Computed values

Formula	Space group	System	Functional	Remark	Ionization potential [eV]	experimental value
4H-SnS2	-	2D sheet, 3-layer stack	HSEsol	-	7.28	SnS2 (P-3m1): ionisation energy = 6.44 eV (single crystal, 300 K, slight surface contamination, possible band bending, XPS)
GeSc2Se2Te2	Imm2	(100) surface, 8.4 Å film	revTPSS	-	4.46	-
(0 0 1) rutile TiO2 surface	-	slab thickness = 7.3 Å	HSE06 hybrid DFT	-	6.60	ionisation energy = 7.57 eV (single crystal, (001) face, UPS work function plus XPS valence-band edge)
(0001) AlGaO3 surface	R-3, #148	slab thickness = 17.7 Å	HSE06@PBE	-	7.93	-
(1 1 0) cubic Li2S surface	-	slab thickness = 8.1 Å	DFT (PBE)	-	5.40	-
(1 0 0) α-cristobalite SiO2 surface	P41212, #92	slab thickness = 10.2 Å	HSE06@PBE	-	8.41	SiO2 (amorphous): ionisation energy = 9.4 eV
(11-20) Zn4CdSe5 surface	R3m, #160	slab thickness = 4.0 Å	DFT (PBEsol)	-	5.80	-
(0 1 0) Ga2BaAs2 surface	P21/c, #14	slab thickness = 10.1 Å	DFT (PBE)	-	4.02	-
Sb2Se3	Pnma, #62	2D sheet, 1L nanosheet	DFT-LDA	-	5.30	Sb2Se3 (orthorhombic, Pbnm setting, Pnma): ionisation energy = 5.13 eV ((100) face, XPS valence band edge and secondary electron cut-off)
W5S6Se4	Cm, #8	2D sheet, 2-layer stack	PBE+D3(BJ)	doubtful	5.11	-
(1 0 0) Ba5P4 surface	Pnma, #62	slab thickness = 8.3 Å	r2SCAN meta-GGA	-	2.10	-
MoWO6	Pm, #6	2D sheet, 1L nanosheet	r2SCAN meta-GGA	doubtful	8.56	-